The (100) surface of Ca2Au2Pb (P4/mbm) (11.7 Å film) was studied in DFT (PBE) (remark: doubtful: it includes the strain energy of another functional's geometry), where its specific surface energy equals 0.74 J/m2.
Within PBE+D3(BJ), a neutral Mg-on-Sn antisite (site 1 of 2) in MgSn2O3 (P21/m) (24-atom cell) is found to have a mean outward NN displacement Δr around the defect of -0.005 Å and a largest host-atom relaxation distance of 0.053 Å.
Within DFT (r2SCAN), Ag$_{5}$SnPbO$_{6}$ (silver tin lead oxide) (P312, trigonal) is found to have a cell length a of 5.853 Å and a c-axis lattice parameter of 6.437 Å.
A neutral W vacancy (next to 3 S and 3 Te) in W2S2SeTe (P3m1) (24-atom cell) was studied in rev-vdW-DF2, where its calculated energy gap between occupied and unoccupied states equals 0.000 eV.
Within DFT (PBE), ScInSi2O7 (C2) is found to have a calculated largest gap near E$_{F}$ of 3.652 eV and a calculated energy gap between occupied and unoccupied states of 3.652 eV.
Within DFT (PBE), NbMn (Cmmm) is found to have a ΔH$_{f}$ of 0.08 eV per atom.
Sb$_{4}$SeTe$_{5}$(010) (C2/m, monoclinic) (thickness t = 8.5 Å) was studied in DFT (r2SCAN), where its electron affinity equals 4.13 eV.
the Eu-Al compound EuAl$_{4}$ (I4/mmm, tetragonal) was studied in DFT (PBEsol), where its net spin moment equals 1.39 μB per atom. Experiment gives it a saturation moment per atom of 1.36 μB (tetragonal BaAl4-type, single crystal, in a saturating field, 2 K, magnetisation versus field).
Within MACE-MPA-0+D3(BJ) (machine-learned potential), HfSn$_{2}$Se$_{6}$ (hafnium tin selenide) (C2/m, monoclinic) (remark: without LO-TO splitting) is found to have a maximum zone-center phonon frequency (no LO-TO splitting) of 206 cm⁻¹.
Within DFT (PBE), Ti$_{2}$CN(110) (P4/mmm, tetragonal) (thickness t = 6.4 Å) is found to have a workfunction of 3.45 eV.
Within DFT (PBE), Zn$_{2}$SSe(010) (Cm, monoclinic) (thickness t = 3.9 Å) is found to have an electron affinity of 2.60 eV.
the Mg-La compound Mg$_{3}$La (Fm-3m, cubic) was studied in DFT (PBEsol), where its B$_{0}$ equals 40 GPa.
Within PET-MAD-S 1.6 (machine-learned potential), C54-titanium disilicide(001) (thickness t = 12.8 Å) is found to have a specific surface energy of 1.94 J/m2.
Within DFT (PBEsol), brookite titania(010) (thickness t = 9.2 Å) is found to have a calculated minimum direct energy gap of 2.617 eV. As measured, bulk TiO2 (brookite, Pbca) has a band gap of 3.0 eV.
TaNBr (P3m1, trigonal) was studied in PBE+D3(BJ), where its average volume per atom equals 17.1 Å³ per atom.
The neutral silicon vacancy in alpha-quartz silicon dioxide (oxygen-rich, 27 atoms/cell) was studied in DFT (PBE), where its ΔE$_{f}$ equals 7.56 eV.
Pb$_{2}$SSe(110) (P4/mmm, tetragonal) (thickness t = 6.0 Å) was studied in HSE06@PBE, where its ionization potential equals 4.63 eV.
Within WC, Li$_{2}$TaNbN$_{4}$ (lithium tantalum niobium nitride) (C2/m, monoclinic) (remark: doubtful) is found to have a hole effective mass (harmonic mean over directions) of 0.777 m₀.
Within DFT (PBEsol), the (110) facet of W$_{2}$MoSi$_{6}$ (tungsten molybdenum silicide) (I4/mmm, tetragonal) (thickness t = 6.8 Å) is found to have a specific surface energy of 2.50 J/m2.
A 2D sheet of Hf$_{2}$ZrSeS$_{5}$ was studied in hybrid DFT (HSE06), where its calculated E$_{g}$ equals 1.81 eV.
molybdenite (molybdenum(IV) sulfide) (P6$_{3}$/mmc, hexagonal) was studied in PBE+D3(BJ), where its calculated largest gap near E$_{F}$ equals 0.757 eV and its calculated energy gap between occupied and unoccupied states equals 0.757 eV.
Within PBE+D3(BJ), antimony incorporated on the selenium sublattice in TeSe (P3$_{2}$21, trigonal) (+1.6% biaxial strain in the (0001) plane, 1/12 doping) is found to have an energy of substitution of 0.17 eV.
Within DFT (r2SCAN), aluminum incorporated on the tantalum sublattice in 1T-tantalum diselenide (P-3m1, trigonal) (biaxial ε$_{∥}$ = -3% on (0001), 25% Al) is found to have an electronic DOS in a window of about ±0.4 eV centered on the Fermi energy of 0.272 states/eV per atom.
Within DFT (PBEsol), HfSSe (C2/m, monoclinic) (remark: doubtful: it includes the strain energy of another functional's geometry) is found to have a ΔH$_{f}$ of -1.46 eV per atom.
Bismuth incorporated on the cadmium sublattice (next to 3 S and 1 Se) in Cd$_{2}$HgS$_{2}$Se (P3m1, trigonal) (on 1 of 8 sublattice sites) was studied in DFT (PBEsol), where its calculated largest gap near E$_{F}$ equals 0.272 eV and its calculated energy gap between occupied and unoccupied states equals 0.000 eV.
The (100) facet of Mo-Ag compound Mo$_{3}$Ag$_{2}$ (C2/m, monoclinic) (thickness t = 13.6 Å) was studied in DFT-LDA, where its workfunction equals 4.34 eV.
The (11-20) surface of Y2ScInN4 (R-3m) (5.0 Å film) was studied in DFT-LDA, where its average nearest-neighbor distance equals 2.155 Å, its film thickness measured between the outermost atomic centers equals 3.355 Å and its shortest interatomic contact equals 2.078 Å.
Within vdW-DF-C09, the (100) facet of LaCoSi (lanthanum cobalt silicide) (P4/nmm, tetragonal) (thickness t = 4.1 Å) is found to have an electron affinity of 2.79 eV.
Within DFT (PBEsol), the (11-20) facet of BeZrB (beryllium zirconium boride) (P-6m2, hexagonal) (thickness t = 8.5 Å) is found to have a workfunction of 3.83 eV.
The (11-20) surface of ScGaZnO4 (R3m) (4.9 Å film) was studied in HSE03, where its electron affinity equals 2.77 eV.
Within DFT (PBEsol), the (10-10) facet of MnFeTe$_{2}$ (manganese iron telluride) (P-3m1, trigonal) (thickness t = 10.6 Å) is found to have a workfunction of 4.64 eV.
Within DFT-LDA, the neutral aluminum vacancy in Ga$_{2}$AlAs$_{3}$ (gallium aluminum arsenide) (P3m1, trigonal) (54-atom supercell) is found to have a calculated energy gap between occupied and unoccupied states of 0.000 eV.